Simulation summary

r²SCAN+U predicts that SrMnSi2O6 (space group C2/c) has a volume of 12.1 Å³ per atom.
r2SCAN meta-GGA predicts that Bi4AuRh (space group #8) has a volume of 26.2 Å³ per atom.
HSE06 hybrid DFT predicts that ScRbS2 (space group #166) has a volume of 24.3 Å³ per atom. In the lab, it shows a volume of 23.98 Å³/atom (293 K, diffraction).
r2SCAN meta-GGA gives TiMn2Ni3Sb3 (space group Imm2) a volume of 17.2 Å³ per atom.